Benchmark for C4H20MnN2O10S2 (P-1)

Volume: calculated: r2SCAN+U+rVV10 8.36 Å³/atom | lab: 8.71 Å³/atom (296 K, diffraction)